Simulation summary

Within GGA-PBE, La₉Pd₅Pt (P1) (remark: doubtful: it includes the strain energy of another functional's geometry) is found to have an E_form of -0.67 eV per atom.
A sheet of 3R-WS2 (R3m) (2 layers) was studied in rSCAN (remark: doubtful), where its E_vac − E_CBM equals 3.96 eV.
Within r²SCAN, a neutral Nb self-interstitial (Nbᵢ) in Ba₃Sr₂Ta₂Nb₂O₁₅ (P3m1) (24-atom cell) (remark: doubtful) is found to have a total spin magnetic moment of the cell of 0.005 μB and a maximum site-projected spin moment of 0.010 μB.
Within SevenNet-l3i5 (machine-learned potential), ordered Ba₀.₅Sr₀.₅Cu₂O₂ (I4̄m2) is found to have an E_form of -1.36 eV per atom.
The (010) surface of demicheleite-(I) (BiSI) (Pnma) (4.2 Å film) was studied in GGA-PBEsol, where its E_vac − E_CBM equals 4.15 eV. In experiments on BiSI (Pnma), the electron affinity is 4.3 eV (film, nanostructure, UPS ionisation energy minus optical gap).
cobalt aluminide (001) (C2/m) (3.9 Å film) was studied in GGA-PBEsol, where its average distance from each atom to its closest neighbor equals 2.421 Å, its slab thickness d between the centres of the outermost atoms equals 2.423 Å and its shortest interatomic distance equals 2.419 Å.
Within HSE06@PBE, CaMg₂Sb₂ (0001) (P3̄m1) (22.7 Å film) is found to have an E_vac − E_CBM of 2.47 eV.
HfTaC₂ (R3̄m) was studied in rev-vdW-DF2, where its near-Fermi-level density of states (DOS, window half-width ≈ 0.2 eV) equals 0.278 states/eV per atom and its Fermi-surface average of v_F equals 7.496 10⁵ m/s.
Within GGA-PBE, WSiC₂ (P4̄m2) is found to have a near-Fermi-level density of states (DOS, window half-width ≈ 0.4 eV) of 0.628 states/eV per atom.
Within PBE0@PBE, cristobalite-type aluminum phosphate (100) (I4̄) (7.6 Å film) is found to have a calculated lowest direct band-gap energy E_dir of 6.253 eV.
Within GGA-PBE, Pt3GeSi (Cmcm) is found to have a near-Fermi-level density of states (DOS, window half-width ≈ 0.4 eV) of 0.333 states/eV per atom.
CdSc₂Se₄ (P4̄2m) was studied in HSE, where its calculated VBM–CBM gap equals 2.71 eV.